Crystal  Symmetry  System  Method  Remark  Result  experiment
Zr2HfO6  I4/mmm  on the lattice of Zr2TiO6  PBEsol  -  theoretical lowest direct bandgap 3.767 eV  -
tetragonal BaTiO3  -  biaxial ε∥ = +1%, (100) plane  WC  -  V/N 13 A^3/atom  unstrained BaTiO3 (P4mm): volume 12.86 Å³/atom (diffraction)
Sr2ZrSnO6  I4/m  -  LDA  doubtful  directionally averaged hole effective mass (harmonic mean) 2.347 m_0  -
ZrHf3O8  C222  biaxial ε∥ = +1%, (010) plane  PBEsol  -  effective mass of electrons 0.60 m_0  -